Formula & Symmetry & System & expt. & Functional & Remark & Highest phonon wavenumber at q = 0 (without LO–TO splitting) [cm^-1] \\
\hline
CsRbFCl & P4mm & +0.5% [110] uniaxial strain & - & PBE & without LO-TO splitting & 171 \\
rock-salt TiN & Fm-3m & - & - & PBE & without LO-TO splitting & 507 \\
W$_{2}$PtNi & Pmmm & - & - & PBE & without LO-TO splitting & 215 \\
ordered Sc$_{0.75}$In$_{0.25}$N & Cmmm & - & - & PET-MAD-S 1.6+D3(BJ) (machine-learned potential) & without LO-TO splitting & 628 \\
Zr2NbHfSi4 & Pm & - & - & PET-OMat-S (machine-learned potential) & without LO-TO splitting & 404 \\
tetragonal PtS & - & under biaxial strain of +0.75% in the (001) plane & - & r2SCAN & without LO-TO splitting & 472 \\
Ge$_{5}$HfN$_{8}$ & Pm & - & - & PET-OMAD-S (machine-learned potential) & without LO-TO splitting & 940 \\
CaSe$_{2}$ & I4/mmm & +3% [001] uniaxial strain & - & r2SCAN+rVV10 & without LO-TO splitting & 265 \\
Ge2Ga2O5 & P-3m1 & - & - & rev-vdW-DF2 & without LO-TO splitting & 494 \\
InSi$_{2}$VO$_{8}$ & I$\bar{4}$m2 & - & - & PET-MAD-S 1.6 (machine-learned potential) & without LO-TO splitting & 1074 \\
InB2AsSb2 & I-4m2 & - & - & PET-MAD-S 1.6 (machine-learned potential) & without LO-TO splitting & 646 \\
ZrGeO$_{4}$ & P$\bar{4}$m2 & - & ZrGeO4 (I41/a): highest zone-centre phonon 802 cm⁻¹ (powder, Raman spectroscopy) & rigid-ion Morse (force field) & without LO-TO splitting & 1000 \\
Ga$_{3}$PAsSb & P3m1 & - & - & PET-OMAD-S (machine-learned potential) & without LO-TO splitting & 338 \\
ordered Sc$_{0.5}$In$_{0.5}$N & R$\bar{3}$m & - & - & PET-MAD-S 1.6 (machine-learned potential) & without LO-TO splitting & 643 \\
ordered Zn$_{0.5}$Hg$_{0.5}$Se$_{0.5}$Te$_{0.5}$ & P3m1 & - & - & PBE & without LO-TO splitting & 192 \\
C54-TiSi$_{2}$ & - & - & - & PBEsol & without LO-TO splitting & 441 \\